Calculated properties

Ca2Sn3O8 [R-3m] was studied in HSE06, where its calculated band gap equals 4.2 eV. Within GW (G0W0 from r²SCAN), calcium vanadium oxide (Ca₂V₂O₇) [P1̄] is found to have a calculated band gap of 5.2 eV. Measurements on it find a band gap of 2.67 eV (powder, UV-visible absorption edge). calcium gallium iridium oxide (Ca₇GaIr₁₆O₄₈) [Cm] was studied in HSE06, where its calculated band gap equals 1.1 eV. Within r2SCAN, Al₆Na₈O₂₅Si₆ [R3] is found to have a calculated band gap of 2.3 eV. Within G0W0 with spin-orbit coupling, Ba₄OSb₂ [I4mm] is found to have a calculated band gap of 1.3 eV. Within r²SCAN+rVV10, lanthanum thorium arsenide (LaTh₂As₃) [Immm] is found to have a calculated band gap of 0.0 eV. Within r²SCAN+rVV10, AsGePZn [I2₁2₁2₁] is found to have a calculated band gap of 1.2 eV. Within HSE06, BaPbF6 [R-3m] is found to have a calculated band gap of 5.3 eV. calcium scandium gallium oxide (CaScGaO₄) [R3m] was studied in HSE06, where its calculated band gap equals 4.7 eV. Rh2VTe2 [Pbam] was studied in r²SCAN+rVV10, where its calculated band gap equals 0.0 eV. Within DD-r²SCANH, rubidium praseodymium cadmium telluride (RbPrCdTe₃) [Cmcm] (remark: 4f levels left out) is found to have a calculated band gap of 2.5 eV. GeLi₂PbS₄ [I4̄2m] was studied in an optimally tuned hybrid with spin-orbit coupling, where its calculated band gap equals 2.4 eV. Experimentally, it has a band gap of 2.41 eV. Within HSE06, SrAu2Se2 [I41/amd] is found to have a calculated band gap of 2.4 eV. Within r2SCAN, C12A7 electride (Al₇Ca₆O₁₆) is found to have a calculated band gap of 0.0 eV. Nd6OsO12 [R-3] was studied in HSE06 (remark: 4f levels left out), where its calculated band gap equals 1.4 eV. Within r²SCAN+rVV10, SrIr4Bi12 [Im-3] is found to have a calculated band gap of 0.0 eV. Within evGW0, Cd₂SeTe₃Zn₂ [C2] is found to have a calculated band gap of 2.1 eV. strontium fluoride (Sr₂F₅) [R3̄m] was studied in HSE06, where its calculated band gap equals 3.5 eV. LaY3In4(AsO4)8 [I-42m] was studied in B3LYP, where its calculated band gap equals 4.3 eV. Within HSE06, Y3Sc5O12 [Ia-3d] is found to have a calculated band gap of 5.7 eV. α-Li2IrO3 [C2/m] was studied in r2SCAN, where its calculated band gap equals 0.5 eV. Measurements on it find a band gap of 0.34 eV (optical conductivity onset). stannite Cu₂GeHgS₄ was studied in DD-r²SCANH with spin-orbit coupling, where its calculated band gap equals 0.9 eV. Experimentally, Cu2GeHgS4 (high-temperature orthorhombic, Pmn21) has a band gap of 1.6 eV. Within r2SCAN, the Pd-Au compound Pd₇Au₅ [P4/mmm] (treated as non-magnetic) is found to have a calculated band gap of 0.0 eV. zinc beryllium telluride (ZnBeTe₂) [P4̄m2] was studied in HSE06, where its calculated band gap equals 2.5 eV. Within HSE06, barium bismuth ruthenium oxide (Ba₃Bi₂RuO₉) [P3̄c1] is found to have a calculated band gap of 0.0 eV. sodium silver selenide (Na₃AgSe₂) [Ibam] was studied in r2SCAN, where its calculated band gap equals 2.4 eV. Within HSE06+D3, In₅Sb₃SnTe [P1] is found to have a calculated band gap of 0.5 eV. FeSi-type CrGe was studied in PBEsol, where its calculated band gap equals 0.0 eV. lithium copper oxide (Li₃CuO₃) [P4₂/mnm] was studied in HSE06, where its calculated band gap equals 2.9 eV. In experiments on Li3CuO3 (phase not stated), the band gap is 0.88 eV (298 K, n-type). Ca3Al8ZrO16 [Cm] was studied in HSE06, where its calculated band gap equals 1.6 eV. SrAg6Sn2 [P4/mmm] was studied in r2SCAN, where its calculated band gap equals 0.0 eV. the Dy-Hf-Ru compound DyHf₄Ru₅ [P4/mmm] was studied in r2SCAN (remark: 4f levels left out), where its calculated band gap equals 0.0 eV.